Simulation summary

Ti2ZnCdMg4 (space group P4/mmm), 1 + 1 superlattice
functional: PBEsol
remark: not the ground state; doubtful: the cells may be in different spin or electronic states, so their differences needn't come from the stated change
average DOS within approximately ±0.4 eV of the Fermi level: 0.809 states/eV per atom

monoclinic CdSSe2 (space group C2/m)
functional: SevenNet-0 (machine-learned potential)
bulk modulus: 55 GPa

Mo2RhCo (space group P4/mmm)
functional: SevenNet-l3i5 (machine-learned potential)
shear modulus (VRH average): 51.88 GPa
isotropic Young's modulus in the Voigt–Reuss–Hill (VRH) scheme: 145.8 GPa
c11: 323.9 GPa
c12: 174.6 GPa
c13: 248.9 GPa
c33: 354.1 GPa

rhombohedral CdAgCuAuSc4 (space group R3m), superlattice period 1 + 1
functional: HSE06
average DOS within approximately ±0.4 eV of the Fermi level: 0.548 states/eV per atom

tetragonal La2MgC2 (space group I4/mmm)
functional: PBEsol
average DOS within approximately ±0.4 eV of the Fermi level: 0.800 states/eV per atom

Ba4CuAuAs2 (space group P4/nmm), 2 + 2 superlattice
functional: HSE06
crystal density: 6.309 g/cm³
average nearest-neighbor distance: 3.445 Å
cell parameter a: 5.630 Å
c-axis length: 15.94 Å
average distance from Au to its 8 nearest neighbors: 3.452 Å
average distance from Cu to its 8 nearest neighbors: 3.445 Å

monoclinic Sn2In2AuSb (space group P2/m), superlattice period 1 + 1
functional: PET-OMat-S (machine-learned potential)
bulk modulus: 42 GPa

hexagonal AlHfTi6 (space group P-6m2), superlattice period 1 + 1
functional: SCAN
remark: doubtful: it includes the strain energy of another functional's geometry
formation energy: -0.1 eV per atom

rhombohedral Cd2Zn2SeTe3 (space group R3m), superlattice period 2 + 2
functional: HSE06
calculated band gap Eg: 1.5 eV

tetragonal MnCaAsH (space group P4/nmm)
functional: SCAN+rVV10
average DOS within approximately ±0.4 eV of the Fermi level: 0.373 states/eV per atom
near-EF spin polarization: -15.50 %
largest atomic spin magnetic moment: 2.450 μB

orthorhombic InAg2Ba2 (space group Immm)
functional: PBEsol
average DOS within approximately ±0.4 eV of the Fermi level: 0.615 states/eV per atom

orthorhombic ordered IrSn0.5Ge0.5 (space group Pmma), superlattice period 1 + 1
functional: PET-MAD-S 1.6 (machine-learned potential)
formation energy: -0.2 eV per atom

monoclinic Co2TiHfB6 (space group C2/m), superlattice period 2 + 2
functional: PET-OMat-S (machine-learned potential)
formation energy: -0.7 eV per atom

cubic AuAg (space group Pm-3m), superlattice period 1 + 1
functional: PBEsol
V/N: 17 A^3/atom

tetragonal ordered NdIn0.5Al0.5 (space group P4/mmm)
functional: PBEsol
magnetic moment: 1.8 μ_B/atom

rhombohedral NiCsS2 (space group R-3m)
functional: r²SCAN+rVV10
calculated band gap Eg: 0.0 eV

orthorhombic PNBr2 (space group Cmc21)
functional: HSE06+D3
hole effective mass (harmonic mean over directions): 2.017 m_e

PbSnSe2, sheet, two layers, turned 180°, Pb over a deeper Se
functional: r²SCAN+rVV10
remark: doubtful
workfunction: 5.4 eV

trigonal Zn2Cs2AsP (space group P-3m1), superlattice period 2 + 2
functional: PBEsol
crystal density: 4.849 g/cm³
average nearest-neighbor distance: 2.843 Å
cell parameter a: 4.155 Å
c-axis length: 23.02 Å
average distance from As to its 3 nearest neighbors: 2.399 Å
average distance from P to its 3 nearest neighbors: 2.399 Å

tetragonal Al2ZnCu4Mn (space group P4/mmm)
functional: PBEsol
V/N: 13 A^3/atom

orthorhombic Ga2AuAgS4 (space group P2221), superlattice period 2 + 2
functional: PBEsol
formation energy: -0.4 eV per atom

hexagonal LuHBr2 (space group P63/mmc)
functional: TASK
hole effective mass (harmonic mean over directions): 1.440 m_e

tetragonal Ni6PtMn (space group P4/mmm), superlattice period 1 + 1
functional: r2SCAN
remark: doubtful
shear modulus (VRH average): 97.17 GPa
isotropic Young's modulus in the Voigt–Reuss–Hill (VRH) scheme: 251.4 GPa
element-resolved orbital moment for the most magnetic element: 0.010 μB
ν (Hill average): 0.294
polycrystalline longitudinal elastic wave velocity vl: 5.550 km s⁻¹
isotropic aggregate VS: 3.000 km s⁻¹

TiPdAu (space group Cmme), 2 + 2 superlattice
functional: r2SCAN
average DOS within approximately ±0.4 eV of the Fermi level: 0.445 states/eV per atom

Ni
functional: MACE-MPA-0 (machine-learned potential)
V/N: 11 A^3/atom
measured: volume = 10.94 Å³/atom (diffraction)

tetragonal GaYSiGe (space group P4/mmm), superlattice period 1 + 1
functional: PBEsol
formation energy: -0.5 eV per atom

tetragonal SnAgCo2 (space group P4/mmm)
functional: MS0
magnetic moment: 0.7 μ_B/atom

rhombohedral Ga2ZnCuZr2Hf2 (space group R-3m), superlattice period 2 + 2
functional: optB88-vdW
average DOS within approximately ±0.4 eV of the Fermi level: 0.678 states/eV per atom

monoclinic HgZnBa2O4 (space group P2/m), superlattice period 1 + 1
functional: PBEsol
median optical transition energy: 6.953 eV

Ni3GeTe2, nanosheet, bilayer, 180° twist, Te on top of Ge
functional: rVV10
workfunction: 4.4 eV

orthorhombic BiAg2Sb (space group Pmma), superlattice period 1 + 1
functional: PBEsol
average DOS within approximately ±0.4 eV of the Fermi level: 0.425 states/eV per atom

rhombohedral CdCN2 (space group R-3m)
functional: MS-PBEl
remark: doubtful
electron effective mass m*: 0.72 m_e